Computed values

AlLaO6ScY (space group Pc); evGW0; computed band gap 8.07 eV
BeZn2P2 (space group I41/amd); an optimally tuned hybrid with spin-orbit coupling; computed band gap 1.51 eV
Ca2GeHfO6 (space group P21/c), start: r²SCAN; GW (G0W0@r2SCAN); computed band gap 7.08 eV
Zn2MnO3 (space group Pmc21); HSE; computed band gap 2.08 eV
Al2C9OSi8 (space group P21); r2SCAN+rVV10; computed band gap 2.67 eV
Os3ScTiZr (space group I4/mmm); r²SCAN; computed band gap 0.00 eV
CaCo2O4 (space group P21/m); HSE; computed band gap 4.08 eV
GaTb3Zn2 (space group P-3m1); r²SCAN (remark: 4f levels left out); computed band gap 0.00 eV
zirconium monotelluride (space group I41md); r²SCAN; computed band gap 0.00 eV
O12W5 (space group P21); HSE; computed band gap 0.00 eV
strontium nickelate (space group Pnma); HSE; computed band gap 3.26 eV
AgTi2NbTe6 (space group C2/m); r²SCAN; computed band gap 0.00 eV
LiN3Si2 (space group P31); r²SCAN; computed band gap 5.71 eV; vs experimental value: LiN3Si2 (Cmc21): band gap 6.4 eV (powder)
Ti6AgIn (space group Amm2); r²SCAN; computed band gap 0.00 eV
CoSiTa (space group Pnma); r²SCAN; computed band gap 0.00 eV
As10BBe2Ga5Si2 (space group I-4); r²SCAN; computed band gap 1.20 eV
Ba3Cd2Sb2F4 (space group I4/mmm); HSE; computed band gap 1.08 eV
BiHf2O8Y (space group P2); DD-r2SCANH with spin-orbit coupling; computed band gap 3.97 eV
ErHf2Os3 (space group P4/mmm); r²SCAN (remark: 4f levels left out); computed band gap 0.00 eV
B2Ti2W (space group Cmmm); r²SCAN; computed band gap 0.00 eV
AlC3Hf4 (space group P63/mmc); r²SCAN; computed band gap 0.00 eV
monoclinic InVO4 (space group C2/m); HSE; computed band gap 4.53 eV
Ga4NTi8 (space group Pmmm); r²SCAN; computed band gap 0.00 eV
Be2F8Hf (space group I41/acd); HSE; computed band gap 9.16 eV